First-principles data

W2VS3Se3 [No. 8], +3% equibiaxial strain in (100), other strain components zero by LDA → density of states within about 0.2 eV of the Fermi level 0.366 states/eV per atom
InGa2B2Bi5 [No. 160], +3.6% equibiaxial strain in (0001), other strain components zero by PBEsol → density of states within about 0.2 eV of the Fermi level 0.213 states/eV per atom, mean in-plane stress, positive in tension 3.261 GPa
Sn2GeSi [No. 160] by BEEF-vdW → density of states within about 0.2 eV of the Fermi level 0.100 states/eV per atom
Mo2Ni [I4/mcm], -0.8% biaxial strain in the (001) plane by LDA → density of states within about 0.2 eV of the Fermi level 1.062 states/eV per atom
Co8NiAg [No. 156], +2% biaxial strain parallel to (11-20) by r2SCAN → density of states within about 0.2 eV of the Fermi level 0.614 states/eV per atom, spin polarisation near the Fermi level -58.18 %, largest spin moment on one atom 1.872 μB
W2ReS4Se2 [Cm] by LDA → density of states within about 0.2 eV of the Fermi level 0.513 states/eV per atom
SiGa [No. 119] by revTPSS → density of states within about 0.2 eV of the Fermi level 0.428 states/eV per atom
VPt2SSe5 [No. 156] by r²SCAN+D3(BJ) → density of states within about 0.2 eV of the Fermi level 0.389 states/eV per atom, spin polarisation near the Fermi level 64.17 %, largest spin moment on one atom 1.584 μB
Sc6TeSe [No. 38], +3% equibiaxial strain in (001), other strain components zero by HSE06 (remark: doubtful: the average over energy may be far from the value at the Fermi level itself, and can even change the other way) → density of states within about 0.2 eV of the Fermi level 0.858 states/eV per atom
ZrTa3Pt2Ge4 [Cm] by HSE06 → density of states within about 0.2 eV of the Fermi level 0.286 states/eV per atom
ZrTi4Co [No. 123] by PBEsol → density of states within about 0.2 eV of the Fermi level 1.064 states/eV per atom, largest spin moment on one atom 0.000 μB, spin polarisation near the Fermi level -0.57 %
NiZn3 [I4/mmm], on the lattice of NiAu3 by PBEsol (remark: doubtful: the average over energy may be far from the value at the Fermi level itself, and can even change the other way) → density of states within about 0.2 eV of the Fermi level 0.414 states/eV per atom
Zr3Ti3N [No. 1], P = 3 GPa by r2SCAN → density of states within about 0.2 eV of the Fermi level 0.871 states/eV per atom
RhCu7 [Fm-3m], +2% biaxial strain in the (001) plane, other dimensions held by r2SCAN → density of states within about 0.2 eV of the Fermi level 0.445 states/eV per atom, energy relative to the unstrained cell 10.18 meV/atom, mean in-plane stress, positive in tension 6.557 GPa
CoZn6Pd [P4/mmm], at 20 GPa by r2SCAN → density of states within about 0.2 eV of the Fermi level 0.430 states/eV per atom
Ba3Ga4Ge2 [C2/m], +1.5% biaxial strain in the (001) plane by PBEsol → density of states within about 0.2 eV of the Fermi level 0.453 states/eV per atom, energy relative to the unstrained cell 3.751 meV/atom, mean in-plane stress, positive in tension 1.412 GPa
ScZrP2 [No. 166] by r2SCAN → density of states within about 0.2 eV of the Fermi level 0.374 states/eV per atom, mean Fermi velocity 6.397 10⁵ m/s, shear modulus (Hill average) 77.82 GPa, Young's modulus (Hill average) 192.2 GPa, elastic constant C11 220.8 GPa, elastic constant C12 61.00 GPa
LaIrPd [Imma], +4.5% biaxial strain in the (001) plane, other dimensions held by vdW-DF → density of states within about 0.2 eV of the Fermi level 0.686 states/eV per atom
TiNiCu2 [No. 11] by PBEsol → density of states within about 0.2 eV of the Fermi level 0.682 states/eV per atom
Fe3Sn [P63/mmc], +1% uniaxial strain along [1-100], other dimensions held by PBEsol → density of states within about 0.2 eV of the Fermi level 0.664 states/eV per atom, spin polarisation near the Fermi level -4.73 %, largest spin moment on one atom 2.261 μB, energy relative to the unstrained cell 0.927 meV/atom, uniaxial stress, positive in tension 2.035 GPa [measured: unstrained Fe3Sn (P63/mmc): ordered moment = 2.2 μB (for Fe, saturation magnetisation)]
YCo [No. 63] by TM → density of states within about 0.2 eV of the Fermi level 1.017 states/eV per atom, mean Fermi velocity 1.677 10⁵ m/s
Ni3AgCu2Al2 [No. 160] by PBEsol → density of states within about 0.2 eV of the Fermi level 0.524 states/eV per atom
Cu4ZnAl [No. 12] by r2SCAN (remark: doubtful: it relaxed to a cell whose proportions differ from the given one's by over 8%) → density of states within about 0.2 eV of the Fermi level 0.251 states/eV per atom, shear modulus (Hill average) 42.34 GPa, Young's modulus (Hill average) 115.7 GPa, Poisson's ratio (Hill average) 0.367, longitudinal speed of sound in a polycrystal 5.061 km/s, transverse speed of sound in a polycrystal 2.322 km/s
CrAl3 [No. 139], uniaxial strain ∥ [001]: +1% by PBEsol (remark: not the ground state) → density of states within about 0.2 eV of the Fermi level 0.464 states/eV per atom, spin polarisation near the Fermi level 15.89 %, largest spin moment on one atom 2.099 μB, magnetocrystalline anisotropy (positive for an easy axis) 0.008 meV/atom, magnetocrystalline anisotropy per volume (positive for an easy axis) 0.092 MJ/m³, orbital moment of the most magnetic element -0.006 μB